Within PET-OMAD-S (machine-learned potential), HfZrTiN3 [I4mm] (remark: without LO-TO splitting) is found to have a highest zone-center phonon frequency of 630 cm⁻¹. Within DFT-PBEsol, BeTe (beryllium telluride) [F4̄3m, cubic] (at 1 GPa) (remark: without LO-TO splitting) is found to have a highest zone-center phonon frequency of 482 cm⁻¹. Measurements on BeTe (F-43m) find a highest zone-centre phonon of 461 cm⁻¹ (film, Raman scattering). ScAlAs2 [P3m1] was studied in DFT-PBEsol (remark: without LO-TO splitting), where its highest zone-center phonon frequency equals 325 cm⁻¹. Within PET-OMAD-S (machine-learned potential), Zr₂TaC₂N [P3̄m1, trigonal] (remark: without LO-TO splitting) is found to have a highest zone-center phonon frequency of 662 cm⁻¹. Within DFT-r2SCAN, Au2InSn [P-6m2] (remark: without LO-TO splitting) is found to have a highest zone-center phonon frequency of 151 cm⁻¹. Within PET-OMAD-S (machine-learned potential), Hf₂NbCN₂ [P3m1, trigonal] (remark: without LO-TO splitting) is found to have a highest zone-center phonon frequency of 647 cm⁻¹. Within DFT-PBEsol, HfVGe₂ [P4/mmm, tetragonal] (remark: not the ground state; without LO-TO splitting) is found to have a highest zone-center phonon frequency of 281 cm⁻¹. KLaS₂ (potassium lanthanum sulfide) [R3̄m, rhombohedral] (+4.5% biaxial strain in the (0001) plane, other dimensions held) was studied in PET-OMAD-S (machine-learned potential) (remark: without LO-TO splitting), where its highest zone-center phonon frequency equals 192 cm⁻¹. scheelite-type HfSiO4 [I41/a] was studied in PET-OMAD-S (machine-learned potential) (remark: without LO-TO splitting), where its highest zone-center phonon frequency equals 876 cm⁻¹. In the lab, HfSiO4 (I41/amd) shows a highest zone-centre phonon of 1018 cm⁻¹ (Raman spectroscopy). Within DFT-PBEsol, Ge₅Si [P3m1, trigonal] (+0.75% biaxial strain in the (11-20) plane) (remark: without LO-TO splitting) is found to have a highest zone-center phonon frequency of 386 cm⁻¹. wurtzite boron monophosphide [P6₃mc, hexagonal] (at 3 GPa) was studied in vdW-DF-cx (remark: without LO-TO splitting), where its highest zone-center phonon frequency equals 825 cm⁻¹. When BP (zinc blende, F-43m) at ambient pressure is measured, the highest zone-centre phonon is 794 cm⁻¹ (300 K, Raman scattering). Within MACE-MPA-0 (machine-learned potential), ordered Al₀.₂₅Sc₀.₂₅In₀.₅N [I4̄m2, tetragonal] (remark: without LO-TO splitting) is found to have a highest zone-center phonon frequency of 506 cm⁻¹. Within DFT-PBEsol, Mo₂RhAl₅ [P4/mmm, tetragonal] (remark: without LO-TO splitting) is found to have a highest zone-center phonon frequency of 369 cm⁻¹. TaAg₃ [Pm3̄m, cubic] was studied in EAM (force field) (remark: without LO-TO splitting), where its highest zone-center phonon frequency equals 183 cm⁻¹. Within DFT-PBEsol, cubic diamond (carbon) (-0.8% uniaxial strain along [001]) (remark: without LO-TO splitting) is found to have a highest zone-center phonon frequency of 1318 cm⁻¹. When unstrained C (diamond, Fd-3m) is measured, the highest zone-centre phonon is 1332 cm⁻¹ (single crystal, Raman). Within DFT-PBEsol, zinc-blende cadmium(II) sulfide (+1.2% uniaxial strain along [111]) (remark: without LO-TO splitting) is found to have a highest zone-center phonon frequency of 233 cm⁻¹. In the lab, CdS (F-43m) shows a highest zone-centre phonon of 246 cm⁻¹ (film, 4.1 nm, 100 K, in situ resonant Raman). AlHfC₂ [P6̄m2, hexagonal] was studied in PET-OMat-S (machine-learned potential) (remark: without LO-TO splitting), where its highest zone-center phonon frequency equals 665 cm⁻¹. Within DFT-r2SCAN, NiAs-type palladium monotelluride (at 3 GPa) (remark: without LO-TO splitting) is found to have a highest zone-center phonon frequency of 178 cm⁻¹. Within DFT-PBEsol, GaAl₂As₂Sb [I4̄m2, tetragonal] (remark: without LO-TO splitting) is found to have a highest zone-center phonon frequency of 365 cm⁻¹. PtCuAl2 [P4/mmm] was studied in PET-OMat-S (machine-learned potential) (remark: without LO-TO splitting), where its highest zone-center phonon frequency equals 304 cm⁻¹. Within DFT-PBEsol, half-Heusler LiInSi (remark: without LO-TO splitting) is found to have a highest zone-center phonon frequency of 300 cm⁻¹. Within PET-OMAD-S (machine-learned potential), PdAuSn [I4/mmm, tetragonal] (remark: without LO-TO splitting) is found to have a highest zone-center phonon frequency of 166 cm⁻¹. Within DFT-PBEsol, BeZnS₂ [P3m1, trigonal] (+1% uniaxial strain along [0001]) (remark: without LO-TO splitting) is found to have a highest zone-center phonon frequency of 556 cm⁻¹. Ga₂AsN [P4̄m2, tetragonal] was studied in PET-OMAD-S (machine-learned potential) (remark: without LO-TO splitting), where its highest zone-center phonon frequency equals 470 cm⁻¹.